DFT results

Q: What does r2SCAN+rVV10 give for the (110) surface of ZnSb2O4 [P42/mbc]?
A: The surface energy is 0.44 J/m².

Task: estimate the the Bethe-Salpeter equation (on r2SCAN's bands) result for Pb3TiO5 [P21].
Answer: lowest singlet exciton binding energy from the Bethe–Salpeter equation 0.413 eV, E(first non-dark singlet) − E(S1) 0.000 meV and singlet–triplet exchange splitting of the lowest exciton 168.8 meV

Q: What does r2SCAN meta-GGA give for Hf2Cr2C3 [C2/m, no. 12]?
A: The B0 is 194 GPa.

Task: estimate the r2SCAN meta-GGA result for V_O^{0} in bismuth tungsten oxide [Aea2, no. 41] (O-rich).
Answer: ΔEf 3.85 eV

Q: What does r2SCAN meta-GGA give for anosovite-type tritantalum pentanitride?
A: The ε∞ is 9.41, the frequency of the softest optical mode at the Brillouin-zone center is 87 1/cm and the frequency of the highest optical mode at the Γ point (LO–TO splitting included) is 954 1/cm.

Task: estimate the r2SCAN meta-GGA result for Cu5Au3 [Cmmm, no. 65].
Answer: total magnetic moment per atom 0.00 μ_B/atom

Q: What does r2SCANh give for zinc-blende BeS [F-43m] (no spin)?
A: The theoretical direct band gap is 6.88 eV and the ρ is 2.37 g/cm^3.
Experiment gives BeS (cubic, F-43m) a density of 2.36 g/cm³ (298 K).

Q: What does r2SCAN+rVV10 give for K2SrAu4 [R-3m, no. 166]?
A: The formation energy per atom is -0.44 eV per atom.

Task: estimate the r2SCAN+rVV10 result for Cs2HfO3(110) surface [Cmcm, no. 63].
Answer: electron affinity Eea calculated with a semilocal XC functional -1.07 eV and VBM depth below vacuum (semi-local functional) 3.47 eV

Q: What does r2SCAN+U give for a neutral O vacancy in Li2Mn2Si2O7 [Ama2] (O-rich)?
A: The ΔEf is 5.99 eV.

Q: What does r2SCAN meta-GGA give for Cs2MgBr4 [I4/mmm]?
A: The modulus of rigidity (G) is 7 GPa and the Young's modulus is 19 GPa.

Task: estimate the r2SCAN+rVV10 result for MgAl2SiN4 [I-42m].
Answer: equilibrium crystal shape (ECS) elongation 1, flatness of the equilibrium crystal habit 1.011, dominant facet family's share of the equilibrium crystal shape (ECS) area 63 %, average surface energy of the equilibrium crystal shape 2.60 J/m², formation energy of a 5 nm nanoparticle -1.284 eV per atom and ECS sphericity 0.91

Q: What does r2SCAN+rVV10 give for Rb3GaSb2 [Ibam, no. 72]?
A: The modulus of rigidity (G) is 8 GPa and the Young's modulus is 21 GPa.

Q: What does r2SCANh give for MnAlSiO5 [Pnnm, no. 58]?
A: The theoretical direct band gap is 3.37 eV, the ρ is 3.46 g/cm^3 and the energy above the lowest-energy combination of other phases is -17 meV/atom.

Q: What does r2SCAN+rVV10 give for MgZn3O4(010) surface [Pmn21, no. 31]?
A: The VBM depth below vacuum (semi-local functional) is 6.47 eV and the electron affinity Eea calculated with a semilocal XC functional is 4.55 eV.

Task: estimate the r2SCAN meta-GGA result for MnNi3Ge2 [P21/m, no. 11].
Answer: B0 143 GPa

Q: What does r2SCAN meta-GGA give for Hf3TiN(100) surface [C2/m, no. 12]?
A: The surface energy is 2.25 J/m².

Task: estimate the r2SCAN meta-GGA result for Ag7Au2 [P-31m, no. 162].
Answer: total magnetic moment per atom 0.00 μ_B/atom

Q: What does r2SCAN+rVV10 give for Sb4SiSe8(111) surface [F-43m, no. 216]?
A: The surface energy is 0.35 J/m².

Task: estimate the r2SCAN meta-GGA result for AuAlS2 [P3m1, no. 156].
Answer: theoretical direct band gap 1.83 eV

Task: estimate the r2SCAN+rVV10 result for TlTeF5(101) surface [Pnma, no. 62].
Answer: surface energy 0.23 J/m²

Task: estimate the r2SCAN meta-GGA result for TlSc3N2 [P63/mmc, no. 194].
Answer: formation energy per atom -1.59 eV per atom

Q: What does r2SCAN+rVV10 give for ZnBeSi2N4 [I-4, no. 82]?
A: The volume is 9.2 Å3/atom.

Task: estimate the r2SCAN+rVV10 result for plumbous bromide [P-3m1, no. 164].
Answer: volume 35.2 Å3/atom
In the lab, PbBr2 (Pnma) shows a volume of 30.34 Å³/atom (diffraction).